Compound & Symmetry & Case & experiment & Theory & Remark & Result \\
\hline
Ti3C2N & P-3m1 & +1.6% uniaxial strain along [1-100] & - & DFT-r2SCAN & - & density of states N(E) averaged over approximately E$_{F}$ ± 0.2 eV 0.223 states/eV per atom; E$_{strained}$ − E$_{unstrained}$ 3.871 meV atom⁻¹; applied uniaxial stress (σ > 0 for tension) 7.807 GPa \\
Ta2VSi2C5 & P3m1 & - & - & PET-MAD-S 1.6 (machine-learned potential) & without LO-TO splitting & highest phonon wavenumber at q = 0 (without LO–TO splitting) 844 cm-1 \\
ordered TaW$_{0.5}$Mo$_{0.5}$ & Fm$\bar{3}$m & - & - & DFT-HSE06 & - & cell volume per atom 16.6 Å3/atom \\
ordered In$_{0.25}$Al$_{0.75}$P$_{0.25}$As$_{0.75}$ & P3m1 & - & - & DFT-PBEsol & doubtful & static relative permittivity 12.2 \\
cadmium tin telluride Cd$_{3}$SnTe$_{4}$ & R$\bar{3}$m & - & - & MACE-MPA-0 (machine-learned potential) & without LO-TO splitting & highest phonon wavenumber at q = 0 (without LO–TO splitting) 121 cm-1 \\
layered perovskite TiSr$_{2}$O$_{4}$ & - & shear strain of +1.5% between the [100] and [001] directions & unstrained TiSr2O4 (I4/mmm): band gap 3.5 eV (powder, UV-Vis against BaSO4) & HISS & - & calculated bandgap 4.25 eV \\
TiCd2Sn & P4/mmm & on the lattice of TiAu2Sn & - & DFT-PBEsol & - & room-temperature resistivity 8.6 uOhm cm \\
antiperovskite Ca3SnO & Pm-3m & -4.5% uniaxial strain along [111] & - & rev-vdW-DF2 & - & lowest zone-center optical phonon frequency (negative if imaginary) 109.9 cm-1 \\
barium silver arsenide Ba$_{2}$AgAs & Fm$\bar{3}$m & - & - & PBEsol on HSE06 bands with spin–orbit coupling & - & 300 K electron mobility averaged over x, y and z 605.0 cm²/Vs; 300 K hole mobility μ$_{p}$, avg. over crystal directions 160.8 cm²/Vs \\
V-Al compound V$_{5}$Al & P4/mmm & - & - & PET-OMat-S (machine-learned potential) & - & G$_{H}$ 40.39 GPa; aggregate Young's modulus Y (VRH) 111.6 GPa; c$_{11}$ 238.9 GPa; c$_{12}$ 121.1 GPa; c$_{13}$ 114.6 GPa; c$_{33}$ 231.2 GPa \\
AlWS$_{3}$O & P$\bar{1}$ & - & - & DFT-r2SCAN & - & cell volume per atom 17.9 Å3/atom \\
Ca-Rh-Ni-Zn compound Ca$_{2}$RhNiZn & Imm2 & - & - & DFT-HSE06 & - & density of states N(E) averaged over approximately E$_{F}$ ± 0.2 eV 0.321 states/eV per atom \\
hexagonal SnFe$_{3}$ & - & shear strain of +5.4% between the [11$\bar{2}$0] and [0001] directions & - & PBEsol+DMFT & - & largest persistent d-electron local moment in the paramagnet 1.911 μ_B; max. instantaneous d moment 2.397 μ_B \\
aluminum hydride AlH$_{3}$ & Immm & - & AlH3 (hexagonal, R-3c): formation enthalpy -12 kJ/mol (298.15 K) & HSE06+D3(BJ) & doubtful: it includes the strain energy of another functional's geometry & formation energy from the elements 0.00 eV/atom \\
Mo4InC2As & P-6m2 & - & - & r²SCAN+D3(BJ)-ATM & - & formation energy from the elements -0.10 eV/atom \\
ordered La$_{3}$NSe$_{1.5}$S$_{0.5}$ & C2 & - & - & r²SCAN+D4+SOC & doubtful: it includes the strain energy of another functional's geometry & formation energy from the elements -2.02 eV/atom \\
Eu2Bi3 & Immm & - & - & PET-OMat-S (machine-learned potential) & without LO-TO splitting & highest phonon wavenumber at q = 0 (without LO–TO splitting) 106 cm-1 \\
Sn2Si3C4Ge & I-4m2 & - & - & MACE-MPA-0 (machine-learned potential) & - & bulk modulus B 132 GPa \\
lithium silver chloride Li$_{3}$AgCl$_{4}$ & R3m & - & - & DFT-r2SCAN & - & cell volume per atom 21.9 Å3/atom \\
magnesium yttrium oxide MgY$_{3}$O & Pm$\bar{3}$m & lattice fixed to that of MgSc$_{3}$O & - & DFT-PBEsol & - & density of states N(E) averaged over approximately E$_{F}$ ± 0.2 eV 0.562 states/eV per atom \\
strontium cadmium copper oxide SrCdCu$_{4}$O$_{6}$ & Pmm2 & (001) plane strained biaxially by +3.6% & - & DFT-r2SCAN & without LO-TO splitting & highest phonon wavenumber at q = 0 (without LO–TO splitting) 599 cm-1 \\
strontium aluminum tantalum oxide Sr$_{2}$AlTaO$_{6}$ & C2/m & - & - & MACE-MPA-0 (machine-learned potential) & - & lowest zone-center optical phonon frequency (negative if imaginary) 18.10 cm-1 \\
Nb2Ru & P-3m1 & at 8 GPa & - & optB88-vdW & - & density of states N(E) averaged over approximately E$_{F}$ ± 0.2 eV 0.514 states/eV per atom \\
lanthanum nickel copper silicide LaNiCuSi & P$\bar{6}$m2 & - & - & DFT-PBEsol & - & calculated bandgap 0.00 eV \\